{"formula": "MgYAuCd", "sg": "No. 216", "xc": "PET-OMat-S (machine-learned potential)", "longitudinal sound speed in the polycrystalline material [km/s]": 3.409, "transverse wave speed cT in a polycrystalline solid [km/s]": 1.567, "ΘD (elastic) [K]": 188.1}
{"formula": "zincblende Si₀.₅Ge₀.₅", "sg": "No. 216", "xc": "r2SCAN", "longitudinal sound speed in the polycrystalline material [km/s]": 6.595, "transverse wave speed cT in a polycrystalline solid [km/s]": 4.047, "ΘD (elastic) [K]": 479.8}
{"formula": "rock-salt SrS", "sg": "Fm-3m", "xc": "SevenNet-l3i5+D3(BJ) (machine-learned potential)", "longitudinal sound speed in the polycrystalline material [km/s]": 4.947, "transverse wave speed cT in a polycrystalline solid [km/s]": 2.773, "ΘD (elastic) [K]": 306.8}
{"formula": "Cu3Au-type Cu₃Pt", "xc": "PET-OMAD-S (machine-learned potential)", "longitudinal sound speed in the polycrystalline material [km/s]": 4.509, "transverse wave speed cT in a polycrystalline solid [km/s]": 2.144, "ΘD (elastic) [K]": 310.9}
{"formula": "LiHgP", "sg": "No. 216", "xc": "PBE+D3(BJ)", "remark": "doubtful", "longitudinal sound speed in the polycrystalline material [km/s]": 3.813, "transverse wave speed cT in a polycrystalline solid [km/s]": 2.146, "ΘD (elastic) [K]": 268.1}
{"formula": "copper", "xc": "EAM (force field)", "longitudinal sound speed in the polycrystalline material [km/s]": 4.774, "transverse wave speed cT in a polycrystalline solid [km/s]": 2.332, "ΘD (elastic) [K]": 342.4, "measured": "longitudinal speed of sound 5010 m/s (298 K, rolled), transverse speed of sound 2260 m/s (mean value), Debye temperature 315 K (fcc, 298 K)"}
{"formula": "Ti3InN4", "sg": "Pm-3m", "xc": "SevenNet-l3i5 (machine-learned potential)", "longitudinal sound speed in the polycrystalline material [km/s]": 8.372, "transverse wave speed cT in a polycrystalline solid [km/s]": 4.331, "ΘD (elastic) [K]": 659.0}
{"formula": "zinc telluride", "xc": "bond-order (force field)", "longitudinal sound speed in the polycrystalline material [km/s]": 3.841, "transverse wave speed cT in a polycrystalline solid [km/s]": 1.894, "ΘD (elastic) [K]": 210.1, "measured": "longitudinal speed of sound 3.8 km/s (298 K), Debye temperature 223.2 K (0 K value from elastic constants)"}
{"formula": "rock-salt GaN", "sg": "Fm-3m", "xc": "vdW-DF2", "longitudinal sound speed in the polycrystalline material [km/s]": 6.631, "transverse wave speed cT in a polycrystalline solid [km/s]": 4.090, "ΘD (elastic) [K]": 608.4, "measured": "GaN (P63mc): longitudinal speed of sound 7.8 km/s (from the single-crystal elastic constants), transverse speed of sound 4.444 km/s (single crystal, average of measured single-crystal elastic constants), Debye temperature 600 K (298 K)"}
{"formula": "fcc titanium", "xc": "r2SCAN", "longitudinal sound speed in the polycrystalline material [km/s]": 5.985, "transverse wave speed cT in a polycrystalline solid [km/s]": 2.930, "ΘD (elastic) [K]": 378.3, "measured": "Ti (P63/mmc): longitudinal speed of sound 6.13 km/s (293 K), transverse speed of sound 3125 m/s, or 3.125 km/s (298 K); Ti (phase not stated): Debye temperature 420 K (mostly from low-temperature calorimetry)"}
{"formula": "LiMg2Hg", "sg": "Fm-3m", "xc": "MACE-MPA-0 (machine-learned potential)", "longitudinal sound speed in the polycrystalline material [km/s]": 3.420, "transverse wave speed cT in a polycrystalline solid [km/s]": 1.840, "ΘD (elastic) [K]": 227.4}
{"formula": "SnSi5C6", "sg": "Cm", "xc": "GFN1-xTB (tight binding)", "longitudinal sound speed in the polycrystalline material [km/s]": 9.505, "transverse wave speed cT in a polycrystalline solid [km/s]": 5.569, "ΘD (elastic) [K]": 813.8}
{"formula": "NiO", "sg": "Fm-3m", "xc": "PET-OMat-S (machine-learned potential)", "remark": "not the ground state", "longitudinal sound speed in the polycrystalline material [km/s]": 6.763, "transverse wave speed cT in a polycrystalline solid [km/s]": 3.735, "ΘD (elastic) [K]": 586.4, "measured": "longitudinal speed of sound 6.58 km/s (298 K), transverse speed of sound 3.68 km/s (293 K), Debye temperature 595 K (NaCl structure, calorimetric)"}
{"formula": "Pb₂HfTiO₆", "sg": "No. 225", "xc": "MACE-MPA-0 (machine-learned potential)", "longitudinal sound speed in the polycrystalline material [km/s]": 5.019, "transverse wave speed cT in a polycrystalline solid [km/s]": 2.151, "ΘD (elastic) [K]": 304.5}
{"formula": "SrI2", "sg": "Fm-3m", "xc": "MACE-MPA-0 (machine-learned potential)", "longitudinal sound speed in the polycrystalline material [km/s]": 2.653, "transverse wave speed cT in a polycrystalline solid [km/s]": 1.027, "ΘD (elastic) [K]": 98.59}
{"formula": "ordered Sn₀.₅Si₀.₅O₂", "sg": "No. 216", "xc": "PBE", "longitudinal sound speed in the polycrystalline material [km/s]": 7.228, "transverse wave speed cT in a polycrystalline solid [km/s]": 2.948, "ΘD (elastic) [K]": 350.4}